First-principles data

BiFO2Pb (space group P2_1/m), +0.75% strain applied along the [001] axis by r2SCAN -> lowest optical phonon at the zone centre (negative if imaginary) 46.75 cm⁻¹, mean electronic relative permittivity 4.615, long-wavelength refractive index (mean over directions) 2.148
Mn2Au3Cu (space group P4/mmm) by HSEsol (remark: doubtful: it relaxed to a cell whose proportions differ from the given one's by over 8%) -> density of states within about 0.4 eV of the Fermi level 0.278 states/eV per atom, largest spin moment on one atom 4.510 μB
OZn (space group P3m1), (0001) in-plane biaxial strain of -1.2% by GW (G₀W₀@HSE06) -> calculated band gap 2.98 eV; vs experiment: unstrained OZn (phase not stated): band gap 3.4 eV (Zn-excess phosphor)
RbK4CuO2S (space group P4/mmm) by PBEsol+U -> volume 26.6 Å³/atom
LaY3Fe4C4 (space group I4mm) by PBEsol -> lowest optical phonon at the zone centre (negative if imaginary) 89.32 cm⁻¹
Se4Si3 (space group C2/m) by HSE12s+SOC -> calculated band gap 0.00 eV
Sn2TiTe6 (space group P-3m1) by rVV10 -> volume 31.5 Å³/atom
LaPbPd (space group P6_3mc) by PET-OMAD-S (machine-learned potential) -> elastic constant C44 29.39 GPa, Poisson's ratio (Hill average) 0.376, longitudinal speed of sound in a polycrystal 3.042 km/s, transverse speed of sound in a polycrystal 1.357 km/s, elastic Debye temperature 155.8 K
vacancy-ordered double perovskite Br6Cs2Zr by MS-PBEl -> volume 42.4 Å³/atom
Al3Rh (space group P6_3/mmc) by MS-B86bl -> volume 15.4 Å³/atom
OSZn2 (space group Pmmn) by HSE06 -> volume 13.6 Å³/atom
B1 PbS by optB88-vdW -> volume 28.1 Å³/atom; vs experiment: volume 26.06 Å³/atom (250 K, diffraction)
AuI2Rb3 (space group Immm) by PBEsol (remark: without LO-TO splitting) -> top optical phonon 85 cm-1
LuMg3Y2 (space group P4/mmm) by PBEsol -> volume 26.0 Å³/atom
BiCdP (space group C2) by PBEsol -> energy of formation 0.06 eV/atom
AlGaLa (space group P6_3/mmc) by PBEsol (remark: without LO-TO splitting) -> top optical phonon 333 cm-1
Si3Sn (space group P-4m2), pressure: 0.5 GPa by PBEsol -> volume 23.1 Å³/atom
AlBIn2P4 (space group I-42m) by r2SCAN -> highest zone-centre vibration of the computed cell 594.4 cm⁻¹
Ca2Pd (space group I4/mmm) by HSE06 -> calculated band gap 0.00 eV
Mo2RuCu (space group Fm-3m) by HSE06 -> lowest optical phonon at the zone centre (negative if imaginary) -144.0 cm⁻¹
RbScO2 (space group P4/nmm) by LAK -> energy of formation -2.98 eV/atom
Ir2MoTi3 (space group Cmmm) by WC -> density of states within about 0.2 eV of the Fermi level 0.437 states/eV per atom
Hf3ScTi2 (space group P-62m) by r2SCAN -> energy of formation 0.03 eV/atom
CNNbTi (space group R-3m) by PET-OMAD-S (machine-learned potential) -> lowest optical phonon at the zone centre (negative if imaginary) 130.4 cm⁻¹
RbSnSb (space group R3m) by PBEsol (remark: doubtful: the gap is so narrow that the bands may be inverted) -> mean electron mass 0.08 m_e
F4KTl3 (space group Pm) by r2SCAN -> mean electronic relative permittivity 3.561, long-wavelength refractive index (mean over directions) 1.887
In2S2Te (space group I4_1md) by PET-OMAD-S (machine-learned potential) -> volume 30.9 Å³/atom
CHf3N4V2 (space group P3m1) by PET-OMat-S (machine-learned potential) -> elastic constant C44 99.23 GPa, Poisson's ratio (Hill average) 0.268, longitudinal speed of sound in a polycrystal 6.435 km/s, transverse speed of sound in a polycrystal 3.623 km/s, elastic Debye temperature 543.7 K
CaMgAgAuGa (space group C2221) by r2SCAN -> density 6.827 g/cm³, mean distance to the nearest neighbour 2.796 Å, lattice constant a 5.898 Å, lattice constant b 12.27 Å, lattice constant c 5.903 Å, mean distance from the Ga site to its 8 nearest neighbours 2.822 Å
Mg6O3SSe2 (space group P1) by PBEsol -> bulk modulus 61 GPa
CaLaPdAg (space group Amm2) by r2SCAN -> calculated band gap 0.00 eV
Al3MnNi2 (space group P4/mmm) by HSE06 (remark: doubtful) -> bulk modulus 124 GPa